formula  space group  system  functional  remark  result  observed
orthorhombic Al4CO4  Cmc2_1, orthorhombic  +1.5% [001] uniaxial strain  DFT (r2SCAN)  -  energy relative to the unstrained cell 1.378 meV/atom; uniaxial stress, positive in tension 2.536 GPa  -
BaSrTiRuO6  F-43m  +1.5% uniaxial strain along [111]  PET-OMat-S (machine-learned potential)  -  energy relative to the unstrained cell 2.014 meV/atom; uniaxial stress, positive in tension 3.377 GPa  -
tetragonal La12Sn3Al  P4/mmm, tetragonal  -  r2SCAN+SOC  -  formation energy -0.47 eV/atom  -
monoclinic B6As5Sb  Cm, monoclinic  +2% equibiaxial strain in (001)  DFT (r2SCAN)  -  mean electron effective mass 0.29 m_e  -
LaYO3  R-3  -  TASK  -  calculated smallest direct gap 5.886 eV  -
tetragonal MgNa2SnS4  P-42m, tetragonal  -  SOGGA  -  mean electron effective mass 0.30 m_e  -
orthorhombic NbMoSe4  Pmmn, orthorhombic  -  GAM  -  density of states within about 0.4 eV of the Fermi level 0.558 states/eV per atom  -
monoclinic MgSnN2O8  C2/m, monoclinic  -  MACE-MPA-0+D3(BJ) (machine-learned potential)  without LO-TO splitting  highest zone-center phonon frequency 1194 cm-1  -
Pb4ZnTe5  C2/m  -  GFN1-xTB (tight binding)  without LO-TO splitting  highest zone-center phonon frequency 154 cm-1  -
orthorhombic NbSi  Cmmm, orthorhombic  -  DFT (r2SCAN)  -  density of states within about 0.2 eV of the Fermi level 0.477 states/eV per atom; mean Fermi velocity 7.912 10⁵ m/s; shear modulus (Hill average) 84.93 GPa; Young's modulus (Hill average) 218.9 GPa; Poisson's ratio (Hill average) 0.289; longitudinal speed of sound in a polycrystal 6.678 km/s  -
rock-salt HgO  Fm-3m  at 12 GPa  hybrid DFT (HSE06)  -  calculated band gap 0.00 eV  HgO (Pnma) at ambient pressure: band gap = 2.2 eV (at an unstated temperature)
Zr4NbC4  I4/m  -  PET-OMat-S (machine-learned potential)  -  formation energy -0.80 eV/atom  -
orthorhombic CaZrO3  -  +2.4% equibiaxial strain in (010)  SevenNet-l3i5+D3(BJ) (machine-learned potential)  -  volume 13.5 Å³/atom  unstrained CaZrO3 (Pnma): volume = 12.87 Å³/atom (diffraction)
La4GeAsSe2  P2/m  -  DFT (r2SCAN)  -  formation energy -1.92 eV/atom  -
orthorhombic SrCo2Ga2  Fddd, orthorhombic  -  DFT-PBEsol  without LO-TO splitting  highest zone-center phonon frequency 318 cm-1  -
tetragonal PuGa  I4/mmm, tetragonal  -  rMS-RPBEl  -  density of states within about 0.2 eV of the Fermi level 2.181 states/eV per atom; spin polarisation near the Fermi level 78.53 %; largest spin moment on one atom 5.324 μB  -